DFT results

orthorhombic Ga2 Ge1 Mg1 N4 [Pmn2_1, no. 31] | r2SCAN | density ρ: 5.26 g/cm³ | E_hull (compound itself excluded from the hull): 4 meV per atom | cohesive energy (E_coh): 4.49 eV atom⁻¹
orthorhombic Ca3 O8 Sc4 [Cmcm, no. 63] | r2SCAN | spectral width of the transparent region above the lowest plasmon frequency: 3.13 eV | photon-energy span of the hyperbolic band: 0.63 eV | chroma: 50 | L*: 32 | a* (redness/greenness): 49 | yellowness (b*): 13
triclinic Mo10 Pb1 Re2 S10 Se6 Th1 [P-1, no. 2] | r2SCAN | E_f: -0.87 eV atom⁻¹
CsCu2Se2 [I4/mmm] | r2SCAN | minimum principal-axis plasma energy ħω_p,min: 1.04 eV | second-largest principal plasma energy ħω_p as a fraction of the largest: 1 | planar-surface α_s: 72 % | visible light transmittance of a film 200 nm thick: 8 % | plasmonic figure of merit −ε′/ε″ at 555 nm: 0.00 | reflectivity at 555 nm: 24 %
cubic calcium indium oxide [Fd-3m, no. 227] | HSE06 | theoretical VBM–CBM gap: 3.57 eV; vs experiment: CaIn2O4 (orthorhombic, Pnma): band gap 3.88 eV (powder, diffuse reflectance)
cubic As1 Co1 V1 [F-43m, no. 216] | OFR2 | average volume per atom: 13.7 Å^3/atom
orthorhombic Cr3 La1 O6 [Cmcm, no. 63] | r2SCAN+U | theoretical smallest direct gap: 3.24 eV
AgCuMgGeTe4 [I-4] | r2SCAN | density ρ: 5.37 g/cm³ | E_hull (compound itself excluded from the hull): 13 meV per atom | cohesive energy (E_coh): 3.01 eV atom⁻¹
TaW2B [Cmcm], (010) surface | PBEsol | E_surf: 3.72 J m⁻²
AlP [P63mc], (21-30) surface | r2SCAN+rVV10 | E_surf: 1.19 J m⁻²
hexagonal Ge1 N1 Ti2 (10-10) [P6_3/mmc, no. 194] | r2SCAN | WF: 3.57 eV
tetragonal F1 Mo1 O2 [P4/mmm, no. 123] | r2SCAN+U | bulk modulus: 176 GPa